Task: estimate the PBE result for TiSiO₄ in Cmmm ([001] axis strained uniaxially by +1%).
Answer: lowest q = 0 optical phonon frequency ν_opt (minus sign if imaginary) 34.17 1/cm

Q: What does r2SCAN give for LaAlGe in I4₁md?
A: The V/N is 23.5 Å³ per atom.
Experiment gives it a volume of 23.23 Å³/atom (diffraction).

Task: estimate the HSE06@PBE result for ordered W₀.₅Mo₀.₅O₃ in P4/n ((001) biaxial strain, ε = +2.4%).
Answer: theoretical smallest valence-to-conduction band gap at the same k-point 1.805 eV

Q: What does revPBE give for Ga₂AlSb₃ in I4̄m2?
A: The V/N is 31.2 Å³ per atom.

Q: What does PBE+U give for NaGd₄FeO₈ in Cmmm?
A: The lattice constant a is 5.525 Å, the lattice parameter b is 12.05 Å and the c lattice constant is 5.557 Å.

Task: estimate the MACE-MPA-0 (machine-learned potential) result for WMoRu6 in P-6m2 (-4.5% biaxial strain in the (11-20) plane).
Answer: energy difference ΔE with respect to the unstrained lattice 123.0 meV per atom and average in-plane stress (tensile positive) -28.62 GPa

Q: What does r2SCAN give for RuMoSi₄ in P4/mmm?
A: The V/N is 15.0 Å³ per atom.

Task: estimate the PBE result for InGa2P3 in Imm2 (on the lattice of InGa2As3).
Answer: theoretical electronic band gap 0.19 eV

Q: What does PBEsol give for a sheet of BiSbSe3?
A: The IP is 5.62 eV.

Task: estimate the PBEsol result for HfTa₂O₆ in P3̄m1 (using the HfZr₂O₆ cell parameters).
Answer: N(E) within ~0.2 eV of EF 0.452 states/eV per atom

Task: estimate the LDA result for SnHfS4 in P-3m1.
Answer: electron effective mass m* 0.42 m0

Q: What does MACE-MPA-0 (machine-learned potential) give for LiLu₄AlSe₈ in F4̄3m?
A: The V/N is 26.6 Å³ per atom.

Q: What does PBE give for a nanosheet of SrHfTe₆ (remark: without LO-TO splitting)?
A: The highest Γ-point phonon frequency is 160 1/cm.

Task: estimate the PBEsol result for HfW2TiSi4 in Pm (+1% biaxial strain in the (001) plane).
Answer: N(E) within ~0.2 eV of EF 0.319 states/eV per atom, energy difference ΔE with respect to the unstrained lattice 2.834 meV per atom and average in-plane stress (tensile positive) 3.309 GPa

Task: estimate the PBE result for BaNiZn in Pnma.
Answer: lattice constant a 7.416 Å, lattice parameter b 4.223 Å and c lattice constant 9.331 Å

Task: estimate the PBE+D3(BJ) result for ordered W₀.₅Mo₀.₅S₂ in P6̄m2.
Answer: lowest q = 0 optical phonon frequency ν_opt (minus sign if imaginary) 33.85 1/cm and mean clamped-ion dielectric constant 12.18

Task: estimate the PBE result for ordered Hf₀.₅Zr₀.₅C in R3̄m (+3% shear deformation between [11̄00] and [0001]).
Answer: theoretical electronic band gap 0.00 eV

Q: What does PET-MAD-S 1.6 (machine-learned potential) give for MnP-type PtSi (pressurized to 3 GPa) (remark: without LO-TO splitting)?
A: The highest Γ-point phonon frequency is 390 1/cm.

Task: estimate the rev-vdW-DF2 result for AuFeOS in R3m ((0001) biaxial strain, ε = +1.2%).
Answer: largest on-site spin moment 1.718 μ_B, energy difference ΔE with respect to the unstrained lattice 2.752 meV per atom and average in-plane stress (tensile positive) 2.523 GPa

Task: estimate the PBE result for NaBSe2 in Pmc21 (on the lattice of NaBS2).
Answer: average nearest-neighbor distance 2.138 Å and mean radius of the first coordination shell around the selenium site 1.953 Å

Task: estimate the LDA result for Ta₃VO₁₀ in Pm (pressurized to 3 GPa) (remark: doubtful).
Answer: electron effective mass m* 1.72 m0

Q: What does TPSS give for In₃TeSeS in Cm (pressurized to 1.5 GPa)?
A: The electron effective mass m* is 0.12 m0.

Q: What does r2SCAN give for antifluorite K₂Te?
A: The electron effective mass m* is 0.32 m0.

Task: estimate the PBE result for α-cristobalite SiO₂ in P4₁2₁2 (remark: without LO-TO splitting).
Answer: highest Γ-point phonon frequency 1167 1/cm
As measured, it has a highest zone-centre phonon of 1196 cm⁻¹ (powder, infrared spectroscopy).

Task: estimate the HSE03 result for Ga₃Sb₂P₅ in Cm (using the Ga₃Al₂P₅ cell parameters) (remark: doubtful: a control may not isolate what it is meant to, or may not be quite as described).
Answer: theoretical electronic band gap 0.00 eV

Q: What does r2SCAN give for Hf₂P in P6̄2m ((0001) biaxial strain, ε = -1.5%)?
A: The (0001) out-of-plane strain is 1.241 %.

Q: What does PBEsol give for ordered Hf₀.₅Zr₁.₅CN in Cm ((100) biaxial strain, ε = +1.5%)?
A: The N(E) within ~0.2 eV of EF is 0.266 states/eV per atom.

Task: estimate the HSE06@PBE result for GaP in R3̄m ((101̄0)-plane biaxial strain: -2.4%, cell clamped out of plane).
Answer: theoretical smallest valence-to-conduction band gap at the same k-point 1.792 eV
As measured, unstrained GaP (F-43m) has a smallest direct gap of 2.74 eV (gap at the Γ point).

Task: estimate the PBEsol result for NdPd2Si2 in I4/mmm (+2.4% biaxial strain in the (001) plane).
Answer: lattice constant a 4.236 Å, c lattice constant 9.755 Å, crystal density 7.839 g/cm3, average nearest-neighbor distance 2.574 Å, shortest bond length from Nd to its first coordination sphere 3.220 Å and distance from neodymium to the furthest atom in its first coordination sphere 3.230 Å
In the lab, unstrained NdPd2Si2 (I4/mmm) shows a = 4.203, c = 9.891 Å (powder, diffraction).

Q: What does PET-OMat-S (machine-learned potential) give for TiO2-II in Pbcn (+1.2% biaxial strain in the (010) plane)?
A: The energy difference ΔE with respect to the unstrained lattice is 3.416 meV per atom and the average in-plane stress (tensile positive) is 4.336 GPa.

Q: What does PW91 give for RuAg3 in Cmmm?
A: The net magnetic moment μ is 0.20 μB per atom.

Task: estimate the MACE-MPA-0 (machine-learned potential) result for ordered PbZr₀.₅Ti₀.₅O₃ in Pmm2.
Answer: K0 64 GPa
In the lab, PbZr0.5Ti0.5O3 (alloy) shows a bulk modulus of 76 GPa (ceramic, sample possibly porous).